DFT results

Task: estimate the r²SCAN result for ThCo2P2 (space group P4/nmm).
Answer: mean atomic volume 15 Å³ per atom

Task: estimate the r²SCAN result for Sr2CuGe2O7 (space group No. 15).
Answer: E_f -2.2 eV per atom

Q: What does r²SCAN give for CaNi (space group No. 63)?
A: The E_f is -0.1 eV per atom.

Task: estimate the r²SCAN result for MoOsSi (space group No. 62) (spin-restricted).
Answer: E_f -0.3 eV per atom

Task: estimate the r²SCAN result for Gd6Cu2Al (space group Immm).
Answer: mean atomic volume 27 Å³ per atom

Q: What does r²SCAN give for Ba2Ta2Nb3O9 (space group P4/mmm)?
A: The E_f is -2.8 eV per atom.

Task: estimate the HSE result for CsPaCl6 (space group No. 163).
Answer: calculated band gap 4.3 eV

Task: estimate the r²SCAN result for TaIr5P (space group P4/mmm).
Answer: bulk modulus K 321 GPa

Q: What does r²SCAN+rVV10 give for Ca3B2O4F4 (space group C2)?
A: The mean atomic volume is 12 Å³ per atom.

Q: What does HSE give for SrCa4Sb4 (space group No. 64)?
A: The calculated lowest direct bandgap is 0.84 eV.

Task: estimate the r²SCAN result for RbCoS2 (space group No. 122).
Answer: total magnetic moment per atom 0.0 Bohr magnetons per atom

Q: What does GGA-PBE give for Pd6Ga2Ge (space group No. 189)?
A: The total magnetic moment per atom is 0.0 Bohr magnetons per atom.

Task: estimate the r²SCAN result for HfOs2IrB (space group No. 123).
Answer: mean atomic volume 14 Å³ per atom

Task: estimate the r²SCAN result for HfFeP (space group No. 189).
Answer: total magnetic moment per atom 0.0 Bohr magnetons per atom

Task: estimate the HSE result for RaThBr6 (space group Cmme).
Answer: calculated lowest direct bandgap 4.28 eV

Task: estimate the r²SCAN result for CeN (space group No. 225) (remark: the magnetic order is undecided).
Answer: largest atomic magnetic moment 0.60 μB, saturation magnetic polarisation J_s 0.25 T, abs(P(E_F)) 66 % and min(E_non-FM) − E_FM 3 meV per magnetic atom

Task: estimate the HSE result for Ca3Y4Te5Br8 (space group No. 12).
Answer: calculated lowest direct bandgap 1.61 eV

In the lab, BaAlF5 (P212121) shows a volume of 13.55 Å³/atom (diffraction).
Task: estimate the r²SCAN result for BaAlF5 (space group P212121).
Answer: mean atomic volume 14 Å³ per atom

Task: estimate the r²SCAN+U result for SmNiO2(OH) (space group Pmc21) (remark: 4f moments left out).
Answer: largest atomic magnetic moment 1.64 μB, saturation magnetic polarisation J_s 0.00 T and min(E_non-FM) − E_FM -71 meV per magnetic atom

Q: What does r²SCAN+U give for Mg2FeWO6 (space group No. 1)?
A: The total magnetic moment per atom is 0.0 Bohr magnetons per atom.

Task: estimate the r²SCAN+rVV10 result for PaNTe (space group Pmmn).
Answer: E_f -1.4 eV per atom

Task: estimate the r²SCAN result for Au4In3Pb3 (space group No. 156).
Answer: E_f -0.2 eV per atom

Task: estimate the r²SCAN+rVV10 result for Cs2PtCl2F4 (space group I4/mmm).
Answer: ρ_calc 5.17 g/cm³, signed distance to the hull of all other phases (positive above) 19 meV/atom and cohesive energy E_c 3.68 eV per atom

Task: estimate the r²SCAN result for Zr2CoAuSn2 (space group No. 122).
Answer: calculated band gap 0.8 eV